Simulation summary

PBEsol+D3(BJ) predicts that Au₂HgGeS₂Te₂ in No. 5 has a volume of 25 Å^3/atom.
DFT (r2SCAN) gives inverse Heusler Ti₂CoAl (remark: doubtful) a volume of 14 Å^3/atom.
WC gives LiTlS in No. 156 a directional harmonic mean hole mass ⟨1/m_h*⟩⁻¹ of 0.465 m_0.
SevenNet-0 (machine-learned potential) gives TaPd in No. 129 (-1.6% uniaxial strain along [100]) a lowest zone-center optical phonon frequency (negative if imaginary) of 85.73 cm^-1.
r2SCAN+rVV10 predicts that Si₃Te₄ in No. 166 has a lowest zone-center optical phonon frequency (negative if imaginary) of 39.48 cm^-1.
hybrid DFT (HSE06) gives SrGeSn₂O₆ in No. 44 a calculated smallest valence-to-conduction band gap at the same k-point of 3.533 eV.
OFR2 predicts that HfPdPb in No. 216 has a directional harmonic mean hole mass ⟨1/m_h*⟩⁻¹ of 0.405 m_0.
DFT (r2SCAN) predicts that Pt₅Au in No. 123 (+2.4% biaxial strain in the (001) plane) (remark: without LO-TO splitting) has a highest optical phonon frequency at Γ of 183 cm^-1.
hybrid DFT (HSE06) predicts that Zn₂Hg₃Te₅ in No. 119 has a calculated smallest valence-to-conduction band gap at the same k-point of 0.678 eV.
PET-OMat-S (machine-learned potential) gives Sc₂InAl₂N₅ in No. 12 (-1% biaxial strain in the (001) plane) a volume of 11 Å^3/atom.
TM predicts that TiAu₂ in No. 139 has a volume of 17 Å^3/atom. Measurements on it find a volume of 16.74 Å³/atom (diffraction).
hybrid DFT (HSE06) predicts that Ni₃In₂Sb in No. 191 (remark: doubtful: it includes the strain energy of another functional's geometry) has a ΔH_f of -0.2 eV atom⁻¹.
DFT (LDA) predicts that Al₅GaTe₆ in No. 8 has a directional harmonic mean hole mass ⟨1/m_h*⟩⁻¹ of 0.472 m_0 and an energy of mixing ΔE_mix (reference states: GaTe and AlTe, both in space group C2/m) of -2.945 meV atom⁻¹.
hybrid DFT (HSE06) gives In₃IrAu₂ in No. 123 an average DOS within approximately ±0.2 eV of the Fermi level of 0.324 states/eV per atom, a C11 of 115.3 GPa, a C12 of 130.2 GPa, a C13 of 103.4 GPa, a C33 of 129.5 GPa and a C44 of -18.03 GPa.
TPSS predicts that rock-salt ZnO in No. 225 (+1% uniaxial strain along [001], other dimensions held) has an elastic strain energy of 0.015 meV atom⁻¹ and a σ_uniaxial (tensile > 0) of 2.517 GPa.
DFT (PBEsol) gives Li₂LuO₆Cl in No. 148 (at 8 GPa) a static dielectric constant of 15.
DFT (r2SCAN) gives AgCuAsO4 in I-4 (+4.5% shear strain between [100] and [001]) a mean nearest-neighbour distance of 1.828 angstrom and a distance from O to its farthest first-shell neighbor of 1.701 angstrom.
DFT (PBEsol) predicts that LiMgPtP in No. 216 (remark: without LO-TO splitting) has a highest optical phonon frequency at Γ of 363 cm^-1.
PET-OMat-S (machine-learned potential) gives V₄WRu in No. 65 a volume of 14 Å^3/atom.
hybrid DFT (HSE06) predicts that Sc₂Al₃Ge in No. 166 has a lowest zone-center optical phonon frequency (negative if imaginary) of 113.9 cm^-1.
HSEsol gives TiCuIn in No. 194 a calculated bandgap of 0.0 eV.
DFT (PBEsol) predicts that Y₄RuZn₃ in No. 123 (remark: without LO-TO splitting) has a highest optical phonon frequency at Γ of 193 cm^-1.
DFT (r2SCAN) gives Ti2FeIr2CuGa2 in P-4m2 a ΔH_f of -0.6 eV atom⁻¹.
DFT (r2SCAN) gives CuAg₂Pd in No. 139 (remark: without LO-TO splitting) a highest optical phonon frequency at Γ of 199 cm^-1.
DFT (PBEsol) predicts that Rb₂Li₂TeSe in No. 74 (+1% uniaxial strain along [001]) has an elastic strain energy of 0.201 meV atom⁻¹ and a σ_uniaxial (tensile > 0) of 0.222 GPa.
SevenNet-0 (machine-learned potential) predicts that BaAuSi₂Ge in No. 107 has a C44 of 14.82 GPa, a polycrystalline Poisson's ratio ν (Hill average) of 0.401, a polycrystalline longitudinal sound velocity of 3.335 km s⁻¹, a transverse elastic wave velocity in the polycrystal of 1.355 km s⁻¹ and a Debye temperature derived from elastic moduli of 162.9 K.
hybrid DFT (HSE06) gives Tl2PbI4 in C2/m a calculated bandgap of 2.7 eV.
BEEF-vdW predicts that MnFe2Ni in R-3m has a volume of 12 Å^3/atom.
MACE-MPA-0 (machine-learned potential) predicts that YNiGe in P4/nmm has a shear modulus (VRH average) of 46.70 GPa, a polycrystalline Young's modulus (Hill) of 120.0 GPa, a C11 of 152.6 GPa, a C12 of 42.74 GPa, a C13 of 74.34 GPa and a C33 of 151.0 GPa.
DFT (r2SCAN) gives L1₂-ordered Pt₃Ag (+1.6% uniaxial strain along [001]) a calculated density of 18.36 g/cm³, a mean nearest-neighbour distance of 2.788 angstrom, a shortest Ag–neighbor distance in the first coordination shell of 2.788 angstrom, a distance from Ag to its farthest first-shell neighbor of 2.820 angstrom and a mean lateral strain ε_lat of -0.645 %.
DFT (PBEsol) predicts that RbIrS₂ in No. 166 (on the lattice of KIrS2) (remark: without LO-TO splitting) has a highest optical phonon frequency at Γ of 355 cm^-1.
r2SCAN+D3(BJ) predicts that TiRhGe in No. 194 has an average DOS within approximately ±0.2 eV of the Fermi level of 0.576 states/eV per atom.